According to r²SCAN+U, BaYNiO4 [C2/m] (remark: the magnetic order is undecided) has a largest atomic magnetic moment of 1.45 μB, a saturation magnetization of 0.12 T and an E(lowest non-FM order) − E(FM) of 0.0 meV per magnetic atom. At the r2SCAN level, CuCa2TeO6 [P21/c, #14] shows a largest atomic magnetic moment of 0.69 μB, a saturation magnetization of 0.00 T and an E(lowest non-FM order) − E(FM) of -4 meV per magnetic atom. According to r2SCAN, CaTiSe2 [R-3m] (remark: the magnetic order is undecided) has a largest atomic magnetic moment of 1.35 μB, a saturation magnetization of 0.00 T and a magnitude of the spin polarisation P at the Fermi energy of 0.00 %. According to r2SCAN, the potassium lithium titanium telluride K2Li2Ti3Te6 [R-3m, #166] (remark: the magnetic order is undecided) has a largest atomic magnetic moment of 1.30 μB, a saturation magnetization of 0.13 T, a magnitude of the spin polarisation P at the Fermi energy of 100 % and an E(lowest non-FM order) − E(FM) of 0.0 meV per magnetic atom. According to HSE06+D3, the molybdenum bromide MoBr3 [R-3c, #167] has a largest atomic magnetic moment of 2.09 μB, a saturation magnetization of 0.00 T and an E(lowest non-FM order) − E(FM) of -23 meV per magnetic atom. According to r²SCAN+U, the manganese oxide Mn5O8 [C2/m, #12] has a largest atomic magnetic moment of 4.10 μB, a saturation magnetization of 0.00 T and an E(lowest non-FM order) − E(FM) of -1 meV per magnetic atom. In experiments on it, the ordered moment is 2.4 μB (for Mn, 9 K, neutron powder diffraction). At the r2SCAN level, the manganese iron copper nitride Mn2FeCuN [P4/mmm, #123] (remark: the magnetic order is undecided) shows a largest atomic magnetic moment of 3.15 μB, a saturation magnetization of 1.93 T, a magnitude of the spin polarisation P at the Fermi energy of 43 % and an E(lowest non-FM order) − E(FM) of 4 meV per magnetic atom. According to r²SCAN+U+rVV10, the barium manganese scandium sulfide BaMnSc2S5 [Pnnm, #58] has a largest atomic magnetic moment of 4.28 μB, a saturation magnetization of 0.00 T and an E(lowest non-FM order) − E(FM) of -28 meV per magnetic atom.